Benchmark for ReBe22 (Fd-3m)

Density. In the lab it is 3.304 g/cm³ (X-ray density). Calculations give 3.37 g/cm³ with r2SCAN.

Bulk modulus. In the lab it is 155 GPa (cubic ZrZn22 type, powder, 300 K, high-pressure synchrotron x-ray diffraction). Calculations give 140 GPa with r2SCAN.

Band gap. In the lab it is 0 eV (a metal, no gap). Calculations give 0.00 eV with r2SCAN.